r²SCAN run on Sc2HCl (space group P3m1, no. 156) finished: cell volume per atom = 16.2 A^3/atom
r2SCAN+rVV10 run on tetragonal LaBiOS2 finished: cell volume per atom = 22.7 A^3/atom
r²SCAN run on rubidium zinc fluoride RbZnF3 (space group P63/mmc, no. 194) finished: cell volume per atom = 16.1 A^3/atom
PBE run on La3Sb (space group Pm-3m) finished: cell volume per atom = 31.4 A^3/atom
r²SCAN run on yttrium bismuth oxide Y2BiO2 (space group I4/mmm, no. 139) finished: cell volume per atom = 20.2 A^3/atom
r2SCAN+rVV10 run on ZrNiH (space group Cmcm) finished: cell volume per atom = 11.3 A^3/atom; vs expt.: volume 11.76 Å³/atom (diffraction)
r²SCAN run on NpGeS (space group Pmmn, no. 59) finished: cell volume per atom = 21.6 A^3/atom
r²SCAN run on cobalt iridium boride Co15Ir8B6 (space group Fm-3m, no. 225) finished: cell volume per atom = 11.0 A^3/atom
r2SCAN+rVV10 run on KSnCl3 (space group P212121) finished: cell volume per atom = 28.4 A^3/atom
r²SCAN run on sodium magnesium vanadium oxide NaMgVO4 (space group Pnma, no. 62) finished: cell volume per atom = 12.1 A^3/atom
r²SCAN run on La2MgTe4 (space group Fd-3m) finished: cell volume per atom = 39.1 A^3/atom
r²SCAN run on potassium copper sulfide KCu5S3 (space group Aem2, no. 39) finished: cell volume per atom = 16.2 A^3/atom
r²SCAN run on HfTaN2 (space group R-3m) finished: cell volume per atom = 11.1 A^3/atom
r2SCAN+rVV10 run on sodium zinc phosphide NaZnP (space group P4/nmm, no. 129) finished: cell volume per atom = 18.3 A^3/atom
PBE run on cerium thorium nitride CeThN2 (space group R-3m, no. 166) finished: cell volume per atom = 16.8 A^3/atom
r2SCAN+rVV10 run on Tl3OBr (space group P63/mmc, no. 194) finished: cell volume per atom = 26.5 A^3/atom